Simulation summary

With r²SCAN, we obtain for ordered Ba0.75Sr0.25GaSi in P-6m2, hexagonal ([0001] axis strained uniaxially by -2.25%) an average volume per atom of 25.7 Å3/atom.
Calculations on Ti2PtPdGa2 in P-6m2, hexagonal with WC yield an average volume per atom of 15.0 Å3/atom.
Calculations on BaCuAgSnS3Se in P1, triclinic with SOGGA yield an effective mass of electrons of 0.31 m₀.
With OFR2, we obtain for LaPdGe2Si in I4mm, tetragonal (under biaxial strain of -1% in the (100) plane) an average volume per atom of 19.1 Å3/atom.
Calculations on Zn3S2Te in P3m1, trigonal with r²SCAN yield an effective mass of electrons of 0.17 m₀.
With GGA-PBEsol, we obtain for MgCd2Sn2Te5 in I-4m2 a calculated minimum direct band gap of 0.724 eV.
With r²SCAN, we obtain for ordered Cu2Si0.5Ge0.5Te3 in Cm, monoclinic an E_f of -0.11 eV per atom.
Calculations on HfVSe2Te2 in P-6m2 (on the lattice of HfMoSe2Te2) with rVV10 (remark: without LO-TO splitting) yield a maximum zone-center phonon frequency (no LO-TO splitting) of 285 cm⁻¹.
Calculations on Sr2ScAgF8 in I4/mmm with r²SCAN+D3(BJ)-ATM (remark: doubtful) yield a harmonic mean of the directional hole effective masses of 6.491 m₀.
With LDA, we obtain for chalcopyrite magnesium silicon nitride (under biaxial strain of +1% in the (001) plane) an average volume per atom of 10.4 Å3/atom.
With HSE06, we obtain for BaAuZn2Sn in I4mm, tetragonal a bulk modulus of 55 GPa.
Calculations on corundum-type divanadium trioxide in R-3c, rhombohedral with HSE03 yield a maximum local spin moment of 1.674 μB. In the lab, it shows an ordered moment of 1.2 μB (for V).
Calculations on C11b Zr2Pd (+1.5% shear deformation between [110] and [001]) with HSE06 yield a calculated electronic band gap of 0.00 eV.
Calculations on BaS3 in Cmcm with mTASK yield a calculated electronic band gap of 2.55 eV. When BaS3 (P-421m) is measured, the band gap is 2.51 eV (nanostructure, diffuse reflectance).
With optB88-vdW, we obtain for ordered Sn0.5Ge0.5S0.5Se1.5 in P3m1, trigonal an E_f of -0.23 eV per atom.
Calculations on BeZnGe2Sb3P in P1 with r²SCAN yield a density ρ of 5.200 g/cc, an average nearest-neighbor distance ⟨dNN⟩ of 2.363 Å, a lattice parameter along the a axis of 5.808 Å, a b of 5.833 Å, a unit cell dimension c of 7.091 Å and a mean distance d_avg of the 4 nearest atoms from the Ge site of 2.578 Å.
With PET-OMat-S (machine-learned potential), we obtain for TaFeIr2 in I-4m2, tetragonal (at the lattice parameters of CrFeIr2) a lowest ω_opt(Γ) (< 0 if imaginary) of 162.3 cm⁻¹.
With r²SCAN+SOC, we obtain for Ti2Pt3 in I4/mmm, tetragonal a calculated electronic band gap of 0.00 eV.
With AM05, we obtain for Zr3Mo3C4 in C2, monoclinic an E_f of -0.41 eV per atom.
Calculations on TiNi2Al in P4/mmm, tetragonal with optB86b-vdW yield a DOS near EF (about ±0.2 eV) of 0.905 states/eV per atom and a ⟨vF⟩ of 3.116 10⁵ m/s.
Calculations on YCrF6 in R-3, rhombohedral (under biaxial strain of -1.5% in the (0001) plane) with r²SCAN yield a lowest ω_opt(Γ) (< 0 if imaginary) of 53.26 cm⁻¹.
With r²SCAN, we obtain for Al5PAsSb3 in Imm2 a lattice parameter along the a axis of 4.202 Å, a b of 4.204 Å, a unit cell dimension c of 29.58 Å, a density ρ of 3.853 g/cc, an average nearest-neighbor distance ⟨dNN⟩ of 2.553 Å and a shortest As–neighbor distance in the first coordination shell of 2.496 Å.
Calculations on FrKI2 in R-3m (+1.5% biaxial strain in the (0001) plane) with r²SCAN yield an average volume per atom of 53.6 Å3/atom.
With PET-OMAD-S (machine-learned potential), we obtain for CuInSn in F-43m, cubic a bulk modulus of 65 GPa.